First-principles data

At the MEAM (force field) level, hcp Mg shows a volume of 23.2 Å³ per atom. As measured, it has a volume of 23.24 Å³/atom (diffraction).
According to DFT (PBEsol), ReCoSi2 (No. 4) has a volume of 12.3 Å³ per atom.
According to DFT (PBE), TiGeN2O (No. 9) has a volume of 15.9 Å³ per atom.
At the DFT-LDA level, NaCl-type RbBr shows a volume of 37.1 Å³ per atom. Experiment gives it a volume of 40.65 Å³/atom (diffraction).
At the DFT (PBE) level, La3ScCo4Te4 (No. 215) shows a volume of 22.3 Å³ per atom.
According to PET-OMat-S+D3(BJ) (machine-learned potential), BiSbSTe2 (R3m) has a volume of 30.0 Å³ per atom.
At the PBE+D3(BJ) level, Al4In2Ga2Te3Se5 (No. 6) shows a volume of 27.8 Å³ per atom.
According to PET-OMAD-S (machine-learned potential), beta-MoGe2 (No. 139) has a volume of 14.8 Å³ per atom. In the lab, MoGe2 (Pnma) shows a volume of 15.65 Å³/atom (diffraction).
According to GFN1-xTB (tight binding), SnSiGe4C6 (No. 8) has a volume of 12.3 Å³ per atom.
At the DFT (PBE) level, Zn2HfGeO6 (No. 146) shows a volume of 10.9 Å³ per atom.
According to r2SCAN meta-GGA, AuInSb (No. 38) has a volume of 25.1 Å³ per atom.
According to DFT (PBE), Mg3La (No. 225) has a volume of 26.4 Å³ per atom. In experiments on it, the volume is 26.16 Å³/atom (diffraction).